{"compound": "BiCs3Pb3", "space_group": "R3c, #161", "method": "HSE06", "calculated least direct gap [eV]": 1.41}
{"compound": "HgCdAsBr", "space_group": "Pmma", "method": "HSE06", "calculated least direct gap [eV]": 2.03}
{"compound": "Ca2AuO2Br", "space_group": "R-3m", "method": "HSE06", "calculated least direct gap [eV]": 4.07, "density [g/cm³]": 5.38, "energy above competing phases [meV/atom]": -17}
{"compound": "Au2BaF8", "space_group": "P-1, #2", "method": "r2SCAN", "calculated least direct gap [eV]": 3.01}
{"compound": "Br3ClZr2", "space_group": "Cm, #8", "method": "HSE06", "calculated least direct gap [eV]": 0.93}
{"compound": "Si2SeS3", "space_group": "P21", "method": "r2SCANh", "calculated least direct gap [eV]": 4.17, "density [g/cm³]": 2.51, "energy above competing phases [meV/atom]": 5}
{"compound": "magnesium germanium diarsenide", "space_group": "I-42d, #122", "method": "HSE06", "calculated least direct gap [eV]": 1.50, "density [g/cm³]": 4.14, "energy above competing phases [meV/atom]": 7}
{"compound": "sodium hexafluorophosphate", "space_group": "R-3, #148", "method": "r2SCAN", "calculated least direct gap [eV]": 8.72}
{"compound": "F7Sc2Tl", "space_group": "Cmmm, #65", "method": "HSE06", "calculated least direct gap [eV]": 6.44}
{"compound": "AlCs2EuO4", "space_group": "I-4, #82", "method": "r2SCAN", "calculated least direct gap [eV]": 0.65}
{"compound": "KAgO2", "space_group": "Cmcm", "method": "PBE", "calculated least direct gap [eV]": 1.39}
{"compound": "Rb2LiInF6", "space_group": "Fm-3m", "method": "HSE06", "calculated least direct gap [eV]": 7.85}
{"compound": "Cl6Cs2CuIn", "space_group": "P63mc, #186", "method": "HSE06", "calculated least direct gap [eV]": 2.44}
{"compound": "α-GaAsO4", "space_group": "P3121", "method": "HSE06", "calculated least direct gap [eV]": 5.54, "density [g/cm³]": 4.03, "energy above competing phases [meV/atom]": -87, "expt.": "density 4.2 g/cm³ (hexagonal)"}
{"compound": "CrF6Ni", "space_group": "P-31c, #163", "method": "r2SCAN+U", "calculated least direct gap [eV]": 0.98}
{"compound": "BBe2PS6", "space_group": "C2, #5", "method": "HSEsol", "calculated least direct gap [eV]": 2.56, "density [g/cm³]": 2.63}
{"compound": "LiCo3CrS5", "space_group": "R-3m", "method": "r2SCAN", "calculated least direct gap [eV]": 0.80}
{"compound": "AlBaLiSb2", "space_group": "I-4m2, #119", "method": "r2SCAN+rVV10", "calculated least direct gap [eV]": 0.65}
{"compound": "monofluorosilane", "space_group": "P21/c, #14", "method": "revPBE+D3", "calculated least direct gap [eV]": 5.86}
{"compound": "AgNa2S4Sb", "space_group": "P-42m, #111", "method": "r2SCAN", "calculated least direct gap [eV]": 1.43}
{"compound": "CdInAlTe4", "space_group": "I-4", "method": "HSE06", "calculated least direct gap [eV]": 1.97, "density [g/cm³]": 5.18, "energy above competing phases [meV/atom]": 0}
{"compound": "CrSi2N4", "space_group": "P63/mmc", "method": "r2SCAN", "calculated least direct gap [eV]": 1.03}
{"compound": "cobaltous chloride", "space_group": "I-42d, #122", "method": "r2SCAN+rVV10", "calculated least direct gap [eV]": 2.09, "expt.": "CoCl2 (R-3m): optical gap 3.35 eV (single crystal, charge-transfer absorption edge)"}
{"compound": "KInTe2", "space_group": "I-4m2", "method": "r2SCAN+rVV10", "calculated least direct gap [eV]": 1.29}
{"compound": "CsRb2S4Ta", "space_group": "P213, #198", "method": "HSE06", "calculated least direct gap [eV]": 3.97, "calculated band gap with spin-orbit coupling [eV]": 3.92, "density [g/cm³]": 3.67, "energy above competing phases [meV/atom]": 14}
{"compound": "Na5AuAs2", "space_group": "R-3m", "method": "HSE06", "calculated least direct gap [eV]": 1.50, "calculated band gap with spin-orbit coupling [eV]": 0.77}
{"compound": "BrI3Zr2", "space_group": "P21/m, #11", "method": "HSE06", "calculated least direct gap [eV]": 0.83}
{"compound": "Cl4HgLiRb", "space_group": "I-4, #82", "method": "HSEsol", "calculated least direct gap [eV]": 4.12, "density [g/cm³]": 3.48}
{"compound": "BaHg3S4", "space_group": "I222, #23", "method": "HSEsol", "calculated least direct gap [eV]": 2.51, "calculated band gap with spin-orbit coupling [eV]": 2.07, "density [g/cm³]": 6.93, "energy above competing phases [meV/atom]": 17}
{"compound": "O6SbSr2Y", "space_group": "Fm-3m, #225", "method": "r2SCANh", "calculated least direct gap [eV]": 5.54, "density [g/cm³]": 5.63, "energy above competing phases [meV/atom]": 47}
{"compound": "Ag4Cr2Fe2O11", "space_group": "P321, #150", "method": "r2SCAN+rVV10", "calculated least direct gap [eV]": 1.20}
{"compound": "Na4O5W", "space_group": "I4, #79", "method": "HSE06", "calculated least direct gap [eV]": 5.22}